At the DFT (LDA) level, Mg2TiSn3O10 (Cm) (+0.75% equibiaxial strain in (001)) shows an average volume per atom of 12.5 Å3/atom.
According to DFT-PBE, TiMoN2O2 (C2/m) (-0.5% equibiaxial strain in (010)) has an average volume per atom of 12.8 Å3/atom.
At the WC level, RbO (P-62m) shows an average volume per atom of 20.6 Å3/atom.
According to DFT (LDA), CaMgAsCl (Pmm2) has an average volume per atom of 22.5 Å3/atom.
According to DFT-r2SCAN, NaBiHf2O6 (Fm-3m) has an average volume per atom of 13.5 Å3/atom.
At the DFT (LDA) level, Ga3PAs2 (Imm2) shows an average volume per atom of 21.3 Å3/atom.
When SiO2 (P41212) is measured, the volume is 14.27 Å³/atom (296 K, diffraction). According to rigid-ion Morse (force field), low cristobalite (SiO2) has an average volume per atom of 13.3 Å3/atom.
According to DFT-PBEsol, Ti3VC2N2 (Cm) has an average volume per atom of 9.3 Å3/atom.
In the lab, PbZrO3 (Pbam) at ambient pressure shows a volume of 14.27 Å³/atom (100 K, diffraction). According to DFT-PBE, PbZrO3 (Pm-3m) (under 5 GPa) has an average volume per atom of 14.4 Å3/atom.
At the MACE-MPA-0 (machine-learned potential) level, Ti2Ir3Pt3B2 (P4mm) (under 3 GPa) shows an average volume per atom of 14.5 Å3/atom.
According to rev-vdW-DF2, ZnSiN2 (P-6m2) has an average volume per atom of 12.1 Å3/atom.
At the rev-vdW-DF2 level, W3MoTe8 (P-6m2) (+3% equibiaxial strain in (0001)) shows an average volume per atom of 26.6 Å3/atom.
According to DFT-PBEsol, Pb6ZnSe7 (R-3m) (uniaxially strained by +1.2% along [0001]) has an average volume per atom of 26.9 Å3/atom.
According to PET-MAD-S 1.6 (machine-learned potential), YLuO3 (P-3m1) (-0.5% equibiaxial strain in (0001)) has an average volume per atom of 13.0 Å3/atom.
At the DFT-PBEsol level, beta-LiAl (under 5 GPa) shows an average volume per atom of 14.6 Å3/atom.
Measurements on Sb (Pm-3m) find a volume of 31.55 Å³/atom (diffraction). At the DFT-PBE level, simple cubic Sb shows an average volume per atom of 30.0 Å3/atom.
According to PBE+D3(BJ), BiSbSeTe2 (Cm) (-2% biaxial strain in the (001) plane) has an average volume per atom of 30.1 Å3/atom.
According to GFN1-xTB (tight binding), TaW3Se8 (Pmm2) (+1.5% equibiaxial strain in (010)) has an average volume per atom of 19.0 Å3/atom.
Measurements on MgY (Pm-3m) find a volume of 27.65 Å³/atom (diffraction). According to DFT (LDA), CsCl-type MgY has an average volume per atom of 25.4 Å3/atom.
According to MACE-MPA-0 (machine-learned potential), YSc2Ga2N5 (R-3m) has an average volume per atom of 11.3 Å3/atom.
According to DFT-PBEsol, wurtzite BeSe (-1.5% equibiaxial strain in (0001)) has an average volume per atom of 16.5 Å3/atom.
At the DFT-PBE level, Ga5PAs4 (I-4m2) shows an average volume per atom of 23.1 Å3/atom.
At the SevenNet-0 (machine-learned potential) level, Ru2Co3Cu5 (P-6m2) shows an average volume per atom of 12.1 Å3/atom.
According to DFT-PBEsol, Hf3InN4 (Pm-3m) has an average volume per atom of 11.8 Å3/atom.
In the lab, unstrained Ti5Sn3 (P63/mcm) shows a volume of 19.13 Å³/atom (diffraction). At the DFT-PBE level, Ti5Sn3 (P6_3/mcm) (-1.2% equibiaxial strain in (0001)) shows an average volume per atom of 18.9 Å3/atom.
According to PET-OMat-S (machine-learned potential), Fe2CoNi (P2/m) (+2% uniaxial strain along [010]) has an average volume per atom of 11.4 Å3/atom.
In experiments on NbN (Fm-3m), the volume is 10.47 Å³/atom (diffraction). According to PBE+rVV10L, cubic NbN has an average volume per atom of 10.7 Å3/atom.
According to DFT-PBEsol, CoLaScO4 (I4mm) has an average volume per atom of 11.4 Å3/atom.
At the DFT-PBEsol level, InGa4PSb4 (R3m) (+3% equibiaxial strain in (10-10)) shows an average volume per atom of 29.1 Å3/atom.
According to DFT (LDA), PbTiO4 (Cmmm) (+2.4% equibiaxial strain in (001)) has an average volume per atom of 12.3 Å3/atom.
According to DFT (LDA), MoHfP2 (P-3m1) (uniaxially strained by +3.6% along [11-20]) has an average volume per atom of 15.6 Å3/atom.
According to DFT-PBE, SnGeInSb3Te8 (Pm) has an average volume per atom of 31.3 Å3/atom.